{"formula": "Ge4Nb4TaTi", "sg": "P4/m, no. 83", "case": "+2.25% (110) biaxial strain", "xc": "DFT-r2SCAN", "volume [Å³/atom]": 17.0}
{"formula": "Al3AsSb2", "sg": "Cmcm, no. 63", "case": "-1.2% uniaxial strain parallel to [001]", "xc": "DFT-HSE06", "calculated band gap [eV]": 0.00}
{"formula": "Cl3CuMg", "sg": "R-3, no. 148", "xc": "PET-OMAD-S (machine-learned potential)", "bulk modulus [GPa]": 16}
{"formula": "SrLi6F8", "sg": "R-3", "xc": "HSEsol", "calculated band gap [eV]": 9.66}
{"formula": "TaRuFeAl", "sg": "F-43m", "xc": "DFT-r2SCAN", "hole mass (harmonic mean over directions) [m_e]": 0.397, "shear modulus (Hill average) [GPa]": 148.3, "Young's modulus (Hill average) [GPa]": 370.5, "elastic constant C11 [GPa]": 444.4, "elastic constant C12 [GPa]": 147.6}
{"formula": "InPt2Sc3", "sg": "P4/mmm, no. 123", "xc": "r2SCAN-L", "density of states within about 0.2 eV of the Fermi level [states/eV per atom]": 0.642}
{"formula": "palmierite-type O8Sr3V2", "case": "+1.5% uniaxial strain parallel to [1-100]", "lab value": "unstrained O8Sr3V2 (R-3m): volume 14.10 Å³/atom (diffraction)", "xc": "DFT-PBEsol", "volume [Å³/atom]": 13.9}
{"formula": "AgBa2Pd2", "sg": "C2/c, no. 15", "xc": "DFT-r2SCAN", "remark": "without LO-TO splitting", "highest zone-center phonon frequency [cm-1]": 135}
{"formula": "Mo6NbW", "sg": "P4/mmm, no. 123", "xc": "PET-OMat-S (machine-learned potential)", "shear modulus (Hill average) [GPa]": 107.7, "Young's modulus (Hill average) [GPa]": 281.6, "elastic constant C11 [GPa]": 382.3, "elastic constant C12 [GPa]": 201.1, "elastic constant C13 [GPa]": 151.4, "elastic constant C33 [GPa]": 428.9}
{"formula": "NiAg3Cu4", "sg": "Pmm2", "xc": "DFT-PBEsol", "volume [Å³/atom]": 13.2}
{"formula": "C14H20CuF12N2O2", "sg": "P2/c, no. 13", "xc": "PBEsol+D3", "largest spin moment on one atom [μB]": 0.541}
{"formula": "rutile IrO2", "case": "sheared by +2.25% between the [110] and [001] axes", "xc": "v2-sregTM", "density of states within about 0.2 eV of the Fermi level [states/eV per atom]": 0.487}
{"formula": "CaCo6Hf4Mg3", "sg": "Pm, no. 6", "xc": "DFT-PBEsol", "formation energy [eV/atom]": 0.01}
{"formula": "In3Sc3Se8Sn", "sg": "R-3m, no. 166", "xc": "DFT-PBEsol", "bulk modulus [GPa]": 39}
{"formula": "Ni2P2Sr", "sg": "I4/mmm, no. 139", "case": "+2.4% (110) biaxial strain, out-of-plane dimension fixed", "xc": "WC", "density of states within about 0.2 eV of the Fermi level [states/eV per atom]": 0.639}
{"formula": "FePu2", "sg": "P-62m, no. 189", "xc": "rVV10", "remark": "doubtful", "net magnetic moment [μB/atom]": 3.10}
{"formula": "In2Ga2Al2AsN5", "sg": "C2", "xc": "PET-MAD-S 1.6 (machine-learned potential)", "elastic Debye temperature [K]": 498.6}
{"formula": "Hf2PtS2Se4", "sg": "Cm, no. 8", "case": "-1% uniaxial strain parallel to [001]", "xc": "rev-vdW-DF2", "calculated band gap [eV]": 0.66}
{"formula": "Cu2STe", "sg": "R3m, no. 160", "xc": "MS1", "density of states within about 0.4 eV of the Fermi level [states/eV per atom]": 0.720}
{"formula": "Ge2Ni2Np", "sg": "P4/mmm, no. 123", "case": "uniaxial ε_[001] = +1.5%, ε_⊥ = 0", "xc": "DFT-PBEsol", "mean distance to the nearest neighbour [Å]": 2.487}
{"formula": "CaC2N2S2", "sg": "C2/c", "xc": "DFT-HSE06", "formation energy [eV/atom]": -0.45}
{"formula": "AsSbSc2", "sg": "R-3m, no. 166", "case": "-0.75% (10-10) biaxial strain", "xc": "mBEEF", "calculated band gap [eV]": 0.00}
{"formula": "Mn6BGe2", "sg": "P-62m", "xc": "DFT (LDA)", "remark": "doubtful: it includes the strain energy of another functional's geometry", "formation energy [eV/atom]": 0.11}
{"formula": "La2Mg4PtZn", "sg": "Amm2, no. 38", "xc": "DFT-r2SCAN", "bulk modulus [GPa]": 53}